Calculated properties

| crystal | symmetry | system | method | remark | result | lab value |
|---|---|---|---|---|---|---|
| ordered ZnSe0.25S0.75 | R3m, #160 | at 300 K | r2SCAN | - | lattice contribution to the thermal conductivity parallel to a 19 W/(m K); lattice thermal conductivity κ_l in the b direction 19 W/(m K); lattice part of the thermal conductivity along c 17 W/(m K) | - |
| ZnScCrO4 | Imma, #74 | at 600 K | r2SCAN+U | - | lattice contribution to the thermal conductivity parallel to a 11 W/(m K); lattice thermal conductivity κ_l in the b direction 10 W/(m K); lattice part of the thermal conductivity along c 10 W/(m K) | - |
| Rb2Gd4Cu4S9 | C2/m | at 300 K | r2SCAN | - | κ_ph 1.0 W/(m K); isotopically pure lattice thermal conductivity 1.1 W/(m K); lattice thermal conductivity at a crystallite size of 100 nm 0.84 W/(m K); thermal diffusivity of the lattice 0.60 mm²/s; constant-volume heat capacity 1.75 MJ/(m³ K); specific-heat-weighted anharmonic phonon linewidth in percent of frequency 7.5 | - |
| CaZnPF | P4/nmm | at 300 K | r2SCAN | - | lattice contribution to the thermal conductivity parallel to a 5.9 W/(m K); lattice thermal conductivity κ_l in the b direction 5.9 W/(m K); lattice part of the thermal conductivity along c 3.1 W/(m K) | - |
| Bi2CoSnO6 | P2_1/c, #14 | at 300 K | r2SCAN+U | - | lattice contribution to the thermal conductivity parallel to a 1.3 W/(m K); lattice thermal conductivity κ_l in the b direction 1.2 W/(m K); lattice part of the thermal conductivity along c 1.5 W/(m K) | - |
| La3GaO6 | Cmc2_1, #36 | at 300 K | r2SCAN | - | lattice contribution to the thermal conductivity parallel to a 3.0 W/(m K); lattice thermal conductivity κ_l in the b direction 2.5 W/(m K); lattice part of the thermal conductivity along c 4.2 W/(m K) | - |
| Cu3TaTeSe2S | Cm | at 600 K | r2SCAN | - | lattice contribution to the thermal conductivity parallel to a 2.0 W/(m K); lattice thermal conductivity κ_l in the b direction 2.1 W/(m K); lattice part of the thermal conductivity along c 2.0 W/(m K) | - |
| LaY3V4O16 | C222, #21 | at 600 K | r2SCAN | - | κ_ph 3.2 W/(m K); isotopically pure lattice thermal conductivity 3.2 W/(m K); lattice thermal conductivity at a crystallite size of 100 nm 2.7 W/(m K); thermal diffusivity of the lattice 1.2 mm²/s; constant-volume heat capacity 2.74 MJ/(m³ K); specific-heat-weighted anharmonic phonon linewidth in percent of frequency 4.9 | - |
| Na5GdMo4O16 | I41/a | at 300 K | r2SCAN | - | lattice contribution to the thermal conductivity parallel to a 1.4 W/(m K); lattice thermal conductivity κ_l in the b direction 1.4 W/(m K); lattice part of the thermal conductivity along c 1.3 W/(m K) | - |
| Ba3AlO4 | Pnma, #62 | at 300 K | r2SCAN | - | κ_ph 1.5 W/(m K); isotopically pure lattice thermal conductivity 1.5 W/(m K); lattice thermal conductivity at a crystallite size of 100 nm 1.2 W/(m K); thermal diffusivity of the lattice 0.87 mm²/s; constant-volume heat capacity 1.76 MJ/(m³ K); specific-heat-weighted anharmonic phonon linewidth in percent of frequency 4.0 | - |
| NaGaTe2 | I4/mcm, #140 | at 300 K | r2SCAN+rVV10 | - | lattice contribution to the thermal conductivity parallel to a 0.57 W/(m K); lattice thermal conductivity κ_l in the b direction 0.57 W/(m K); lattice part of the thermal conductivity along c 2.1 W/(m K) | - |
| SmPO4 | P21/c | at 300 K | r2SCAN | - | κ_ph 3.5 W/(m K); isotopically pure lattice thermal conductivity 3.5 W/(m K); lattice thermal conductivity at a crystallite size of 100 nm 2.7 W/(m K); thermal diffusivity of the lattice 1.5 mm²/s; constant-volume heat capacity 2.33 MJ/(m³ K); specific-heat-weighted anharmonic phonon linewidth in percent of frequency 1.8 | thermal conductivity = 3.9 W/(m K) (polycrystal, 323 K) |
| åkermanite-type Sr2CoSi2O7 | - | at 300 K | r2SCAN+U | - | lattice contribution to the thermal conductivity parallel to a 2.2 W/(m K); lattice thermal conductivity κ_l in the b direction 2.2 W/(m K); lattice part of the thermal conductivity along c 1.9 W/(m K) | - |
| magnesium fluoride | I4_1/amd, #141 | at 600 K | r2SCAN | - | lattice contribution to the thermal conductivity parallel to a 8.3 W/(m K); lattice thermal conductivity κ_l in the b direction 8.3 W/(m K); lattice part of the thermal conductivity along c 4.6 W/(m K) | - |
| lithium manganese hydroxysulfate | P2_1/c, #14 | at 300 K | r2SCAN+U | - | lattice contribution to the thermal conductivity parallel to a 2.0 W/(m K); lattice thermal conductivity κ_l in the b direction 3.3 W/(m K); lattice part of the thermal conductivity along c 3.0 W/(m K) | - |
| ordered LaTe2Se0.5S0.5 | Amm2, #38 | at 300 K | r2SCAN+rVV10 | metallic, and in good metals electrons carry most of the heat; the lattice part leaves out scattering by electrons, so may be too high | κ_ph 3.3 W/(m K); isotopically pure lattice thermal conductivity 3.4 W/(m K); lattice thermal conductivity at a crystallite size of 100 nm 2.8 W/(m K); thermal diffusivity of the lattice 2.4 mm²/s; constant-volume heat capacity 1.38 MJ/(m³ K); specific-heat-weighted anharmonic phonon linewidth in percent of frequency 1.6 | - |
| Sr2Cu(BO3)2 | C2/m | at 300 K | r2SCAN | - | κ_ph 3.4 W/(m K); isotopically pure lattice thermal conductivity 3.5 W/(m K); lattice thermal conductivity at a crystallite size of 100 nm 2.8 W/(m K); thermal diffusivity of the lattice 1.4 mm²/s; constant-volume heat capacity 2.39 MJ/(m³ K); specific-heat-weighted anharmonic phonon linewidth in percent of frequency 3.0 | - |
| SrGeS2 | Pmc2_1, #26 | at 600 K | r2SCAN | - | κ_ph 1.2 W/(m K); isotopically pure lattice thermal conductivity 1.2 W/(m K); lattice thermal conductivity at a crystallite size of 100 nm 1.1 W/(m K); thermal diffusivity of the lattice 0.70 mm²/s; constant-volume heat capacity 1.73 MJ/(m³ K); specific-heat-weighted anharmonic phonon linewidth in percent of frequency 7.9 | - |
| BaB4S7 | Pmn2_1, #31 | at 600 K | r2SCAN | - | κ_ph 3.0 W/(m K); isotopically pure lattice thermal conductivity 3.1 W/(m K); lattice thermal conductivity at a crystallite size of 100 nm 2.2 W/(m K); thermal diffusivity of the lattice 1.3 mm²/s; constant-volume heat capacity 2.27 MJ/(m³ K); specific-heat-weighted anharmonic phonon linewidth in percent of frequency 2.1 | - |
| MgMn2(PO4)2 | P-1, #2 | at 600 K | r2SCAN+U | - | lattice contribution to the thermal conductivity parallel to a 2.5 W/(m K); lattice thermal conductivity κ_l in the b direction 2.5 W/(m K); lattice part of the thermal conductivity along c 2.1 W/(m K) | - |
| LiAuS | Fddd, #70 | at 300 K | r2SCAN | - | lattice contribution to the thermal conductivity parallel to a 1.7 W/(m K); lattice thermal conductivity κ_l in the b direction 1.3 W/(m K); lattice part of the thermal conductivity along c 2.1 W/(m K) | - |
| Sr2ZnBiSb | Cmc2_1, #36 | at 600 K | r2SCAN+rVV10 | - | κ_ph 0.63 W/(m K); isotopically pure lattice thermal conductivity 0.63 W/(m K); lattice thermal conductivity at a crystallite size of 100 nm 0.55 W/(m K); thermal diffusivity of the lattice 0.49 mm²/s; constant-volume heat capacity 1.27 MJ/(m³ K); specific-heat-weighted anharmonic phonon linewidth in percent of frequency 6.7 | - |
| Co4MnS8 | C2/m | at 300 K | r2SCAN | metallic, and in good metals electrons carry most of the heat; the lattice part leaves out scattering by electrons, so may be too high | κ_ph 11 W/(m K); isotopically pure lattice thermal conductivity 11 W/(m K); lattice thermal conductivity at a crystallite size of 100 nm 7.1 W/(m K); thermal diffusivity of the lattice 4.5 mm²/s; constant-volume heat capacity 2.33 MJ/(m³ K); specific-heat-weighted anharmonic phonon linewidth in percent of frequency 0.80 | - |
| NaTl3Cu4Te2O12 | C2/m, #12 | at 300 K | r2SCAN | - | κ_ph 0.83 W/(m K); isotopically pure lattice thermal conductivity 0.83 W/(m K); lattice thermal conductivity at a crystallite size of 100 nm 0.82 W/(m K); thermal diffusivity of the lattice 0.35 mm²/s; constant-volume heat capacity 2.38 MJ/(m³ K); specific-heat-weighted anharmonic phonon linewidth in percent of frequency 6.7 | - |
| Ga(SO4)F | C2/c, #15 | at 600 K | r2SCAN | - | lattice contribution to the thermal conductivity parallel to a 3.0 W/(m K); lattice thermal conductivity κ_l in the b direction 1.5 W/(m K); lattice part of the thermal conductivity along c 2.6 W/(m K) | - |
| CdI2-type magnesium iodide | P-3m1, #164 | at 300 K | r2SCAN+rVV10 | - | lattice contribution to the thermal conductivity parallel to a 3.8 W/(m K); lattice thermal conductivity κ_l in the b direction 3.8 W/(m K); lattice part of the thermal conductivity along c 0.71 W/(m K) | - |
| SrAl2(PO4)2F2 | P2_12_12_1, #19 | at 600 K | r2SCAN | - | κ_ph 2.0 W/(m K); isotopically pure lattice thermal conductivity 2.0 W/(m K); lattice thermal conductivity at a crystallite size of 100 nm 1.9 W/(m K); thermal diffusivity of the lattice 0.62 mm²/s; constant-volume heat capacity 3.14 MJ/(m³ K); specific-heat-weighted anharmonic phonon linewidth in percent of frequency 3.1 | - |
| ζ-Fe2N-type ditungsten carbide | - | at 600 K | r2SCAN | metallic, and in good metals electrons carry most of the heat; by r2SCAN, their part is 22 W/(m K) at 300 K; the lattice part leaves out scattering by electrons, so may be too high | κ_ph 8.2 W/(m K); isotopically pure lattice thermal conductivity 8.6 W/(m K); lattice thermal conductivity at a crystallite size of 100 nm 6.2 W/(m K); thermal diffusivity of the lattice 2.7 mm²/s; constant-volume heat capacity 3.09 MJ/(m³ K); specific-heat-weighted anharmonic phonon linewidth in percent of frequency 0.55 | - |
| RbSm3F10 | Fm-3m, #225 | at 300 K | r2SCAN | - | κ_ph 2.9 W/(m K); isotopically pure lattice thermal conductivity 2.9 W/(m K); lattice thermal conductivity at a crystallite size of 100 nm 2.1 W/(m K); thermal diffusivity of the lattice 1.2 mm²/s; constant-volume heat capacity 2.45 MJ/(m³ K); specific-heat-weighted anharmonic phonon linewidth in percent of frequency 3.3 | - |
| K2MnU3O11 | R-3c, #167 | at 300 K | r2SCAN+U | - | lattice contribution to the thermal conductivity parallel to a 2.2 W/(m K); lattice thermal conductivity κ_l in the b direction 2.2 W/(m K); lattice part of the thermal conductivity along c 2.0 W/(m K) | - |
| K3Ca2RuO6 | C2/m | at 600 K | r2SCAN | - | lattice contribution to the thermal conductivity parallel to a 3.1 W/(m K); lattice thermal conductivity κ_l in the b direction 2.8 W/(m K); lattice part of the thermal conductivity along c 2.5 W/(m K) | - |
| EuBi2O4Br | P4/mmm | at 600 K | r2SCAN | - | κ_ph 3.5 W/(m K); isotopically pure lattice thermal conductivity 3.5 W/(m K); lattice thermal conductivity at a crystallite size of 100 nm 2.9 W/(m K); thermal diffusivity of the lattice 1.5 mm²/s; constant-volume heat capacity 2.24 MJ/(m³ K); specific-heat-weighted anharmonic phonon linewidth in percent of frequency 5.9 | - |